LaNi2Zn (space group P63/mmc), +1.2% biaxial strain in the (0001) plane by PBEsol -> density of electronic states g(E) within roughly 0.4 eV on either side of the Fermi level 0.633 states/eV per atom, strain energy 2.146 meV atom⁻¹, mean in-plane stress σ∥ (positive = tensile) 1.946 GPa
LiMnVF6 (space group P42nm), -1.5% biaxial strain in the (110) plane by PBEsol -> density of electronic states g(E) within roughly 0.4 eV on either side of the Fermi level 0.448 states/eV per atom, spin polarisation in the vicinity of the Fermi level 100 %, maximum spin magnetic moment on a single atom 4.018 μB, strain energy 2.793 meV atom⁻¹, mean in-plane stress σ∥ (positive = tensile) -2.676 GPa
Pb6SiC5 (space group Cm) by LDA -> density of electronic states g(E) within roughly 0.4 eV on either side of the Fermi level 0.325 states/eV per atom
Ir2Ni6TaSi3 (space group Pm) by LDA -> density of electronic states g(E) within roughly 0.4 eV on either side of the Fermi level 0.499 states/eV per atom
RuCoNi2Si8 (space group R3m), +1.5% shear strain between [1-100] and [0001] by PBE -> density of electronic states g(E) within roughly 0.4 eV on either side of the Fermi level 0.279 states/eV per atom
NiZnO2 (space group Cm) by revPBE (remark: not the ground state) -> density of electronic states g(E) within roughly 0.4 eV on either side of the Fermi level 0.591 states/eV per atom, maximum spin magnetic moment on a single atom 1.301 μB
manganese diboride (space group P6/mmm), +3% biaxial strain in the (0001) plane, other dimensions held by AM05 -> density of electronic states g(E) within roughly 0.4 eV on either side of the Fermi level 0.265 states/eV per atom, maximum spin magnetic moment on a single atom 2.280 μB, strain energy 29.14 meV atom⁻¹, mean in-plane stress σ∥ (positive = tensile) 20.08 GPa; vs lab value: unstrained MnB2 (P6/mmm): ordered moment 2.6 μB (for Mn, by neutron diffraction)
RuNiAl2 (space group Cmmm) by PW91 -> density of electronic states g(E) within roughly 0.4 eV on either side of the Fermi level 0.287 states/eV per atom
TaSiC2 (space group P3m1), at 3 GPa by RPBE -> density of electronic states g(E) within roughly 0.4 eV on either side of the Fermi level 0.300 states/eV per atom
Ta4C3Si (space group P63/mmc) by PBEsol -> density of electronic states g(E) within roughly 0.4 eV on either side of the Fermi level 0.370 states/eV per atom, polycrystalline shear modulus in the Voigt-Reuss-Hill approximation 159.4 GPa, Young's modulus (Voigt–Reuss–Hill average) 402.4 GPa, elastic stiffness constant C11 453.0 GPa, elastic stiffness constant C12 192.4 GPa, elastic stiffness constant C13 207.8 GPa
dicobalt germanide (space group Pnma) by PBE -> density of electronic states g(E) within roughly 0.4 eV on either side of the Fermi level 1.018 states/eV per atom, spin polarisation in the vicinity of the Fermi level -36.84 %
Nb3WO8 (space group P2/m), -3% uniaxial strain along [010], other dimensions held by PBEsol -> density of electronic states g(E) within roughly 0.4 eV on either side of the Fermi level 0.396 states/eV per atom, uniaxial stress σ (positive in tension) -13.35 GPa
Hf3VO8 (space group Pmm2) by SCAN (remark: doubtful) -> density of electronic states g(E) within roughly 0.4 eV on either side of the Fermi level 0.102 states/eV per atom, spin polarisation in the vicinity of the Fermi level 99.97 %
Tl2VCS (space group P-6m2), spins ferromagnetic by LDA -> density of electronic states g(E) within roughly 0.4 eV on either side of the Fermi level 0.593 states/eV per atom, spin polarisation in the vicinity of the Fermi level 19.93 %
Ba3TaHf2O9 (space group P4/mmm) by LDA (remark: doubtful) -> density of electronic states g(E) within roughly 0.4 eV on either side of the Fermi level 0.148 states/eV per atom
AgCu4As3S4 (space group Pm) by PBE -> density of electronic states g(E) within roughly 0.4 eV on either side of the Fermi level 0.328 states/eV per atom
ScTi6Sn6 (space group P6/mmm) by LDA -> density of electronic states g(E) within roughly 0.4 eV on either side of the Fermi level 0.999 states/eV per atom
WS2 (space group Pa-3) by rev-vdW-DF2 -> density of electronic states g(E) within roughly 0.4 eV on either side of the Fermi level 1.030 states/eV per atom, relative energy vs. the R-3m polymorph 372.5 meV atom⁻¹
La3TiAl2O9 (space group P4/mmm) by vdW-DF-C09 -> density of electronic states g(E) within roughly 0.4 eV on either side of the Fermi level 0.195 states/eV per atom, spin polarisation in the vicinity of the Fermi level 25.63 %, maximum spin magnetic moment on a single atom 0.441 μB
TaWC2 (space group Fd-3m) by PW91 (remark: doubtful) -> density of electronic states g(E) within roughly 0.4 eV on either side of the Fermi level 0.405 states/eV per atom
C5Si7 (space group P3m1) by r2SCAN+D3(BJ) -> density of electronic states g(E) within roughly 0.4 eV on either side of the Fermi level 0.161 states/eV per atom
Fe3Ni3Se8 (space group C2/m), -4.5% biaxial strain in the (001) plane by optB88-vdW -> density of electronic states g(E) within roughly 0.4 eV on either side of the Fermi level 0.754 states/eV per atom, spin polarisation in the vicinity of the Fermi level -13.68 %, maximum spin magnetic moment on a single atom 0.751 μB
Hf4Ti3N7 (space group C2/m), +1% uniaxial strain along [010] by r2SCAN -> density of electronic states g(E) within roughly 0.4 eV on either side of the Fermi level 0.374 states/eV per atom, strain energy 1.451 meV atom⁻¹, uniaxial stress σ (positive in tension) 4.200 GPa
Li4NiF7 (space group F-43m) by r2SCAN (remark: doubtful) -> density of electronic states g(E) within roughly 0.4 eV on either side of the Fermi level 0.399 states/eV per atom, spin polarisation in the vicinity of the Fermi level -30.52 %
Cr2WVN4 (space group P3m1) by PW91 -> density of electronic states g(E) within roughly 0.4 eV on either side of the Fermi level 0.566 states/eV per atom
Mo5B2Si (T2) by PBE -> density of electronic states g(E) within roughly 0.4 eV on either side of the Fermi level 0.617 states/eV per atom
Pb3HfNb2O9 (space group Cmmm) by WC -> density of electronic states g(E) within roughly 0.4 eV on either side of the Fermi level 0.305 states/eV per atom
NiMn (space group P4/mmm), on the lattice of PtMn by PBEsol -> density of electronic states g(E) within roughly 0.4 eV on either side of the Fermi level 0.874 states/eV per atom, ω_max(Γ) of the simulation cell 164.5 cm-1, maximum spin magnetic moment on a single atom 3.567 μB
D03 Fe3Ga (space group Fm-3m), spins alternating (110) planes by TPSS -> density of electronic states g(E) within roughly 0.4 eV on either side of the Fermi level 0.990 states/eV per atom, maximum spin magnetic moment on a single atom 2.209 μB; vs lab value: Fe3Ga (Fm-3m): ordered moment 1.7 μB (for Fe)
PdAs2 (space group Pa-3) by WC -> density of electronic states g(E) within roughly 0.4 eV on either side of the Fermi level 0.271 states/eV per atom
ordered PdSe1.5S0.5 (space group P21), -0.75% biaxial strain in the (001) plane by rev-vdW-DF2 (remark: doubtful) -> density of electronic states g(E) within roughly 0.4 eV on either side of the Fermi level 0.222 states/eV per atom, strain energy 0.918 meV atom⁻¹
ordered VS1.5Se0.5 (space group P-6m2) by r2SCAN+rVV10 -> density of electronic states g(E) within roughly 0.4 eV on either side of the Fermi level 0.286 states/eV per atom, spin polarisation in the vicinity of the Fermi level -23.94 %, maximum spin magnetic moment on a single atom 1.008 μB